Simulation summary

DFT (r2SCAN) gives the (010) surface plane of Ti2N2S (space group Cmc2_1) (8.9 Å thin film) an E_vac − E_VBM of 5.8 eV.

DFT (LDA) gives a nanosheet of dialuminum triselenide (Al2Se3) (space group P3m1) (2-layer-thick film) (remark: doubtful) an E_vac − E_VBM of 6.6 eV.

HISS+SOC predicts that a (11-20)-cut slab of InCdSbSe (thickness t ≈ 9 Å (ordered-cell indices), Bi substitution at the outermost Sb sites) has an E_vac − E_VBM of 5.2 eV.

r²SCAN+D3(BJ) gives the (100) surface plane of BaSbO2Cl (space group Cmcm) (11.6 Å thin film) an E_vac − E_VBM of 4.9 eV.

hybrid DFT (HSE06) gives the (010) surface plane of AlIn3N3P (space group Cm) (10.7 Å thin film) an E_vac − E_VBM of 4.8 eV.

DFT (PBEsol) predicts that the (010) surface of CoPTe (space group P21/c) (5.8 Å film) has an E_vac − E_VBM of 4.8 eV.

hybrid DFT (HSE06) gives the (10-11) surface plane of lonsdaleite elemental silicon (H-terminated 7.3 Å slab) an E_vac − E_VBM of 5.2 eV.

hybrid DFT (HSE06) predicts that the (001) surface plane of lead(II) selenate (PbSeO4) (space group P2_1/c) (3.5 Å thin film) has an E_vac − E_VBM of 8.2 eV.

DFT (r2SCAN) gives the (100) surface plane of CdKAs (space group P4/nmm) (9.0 Å thin film) an E_vac − E_VBM of 3.3 eV.

r²SCAN+SOC gives the (010) surface of Sc2SbBi (space group Pbcm) (3.6 Å film) an E_vac − E_VBM of 5.0 eV.

r²SCAN+rVV10 predicts that a nanosheet of tungstenite (tungsten(IV) sulfide) (space group P6_3/mmc) (3-layer-thick film) has an E_vac − E_VBM of 5.4 eV. As measured, WS2 (R3m) has an ionisation energy of 5.74 eV (film, 1 layer).

HISS gives the (001) surface of TlAt (space group Fm-3m) (3.5 Å film) an E_vac − E_VBM of 5.7 eV.

DFT (r2SCAN) gives the (100) surface plane of barium metagermanate (BaGeO3) (space group P2_12_12_1) (9.1 Å thin film) an E_vac − E_VBM of 5.6 eV.

HSE06+D3 predicts that a nanosheet of GaSF (space group Pnnm) (2-layer-thick film) has an E_vac − E_VBM of 9.4 eV.

PBEsol+D3(BJ) predicts that a nanosheet of ordered SnS1.5Se0.5 (space group P-1) (2-layer-thick film) has an E_vac − E_VBM of 6.5 eV.

HISS gives a (11-20) film of RbScS2 (about 10 Å thick, with Cs for the outermost Rb) an E_vac − E_VBM of 4.9 eV.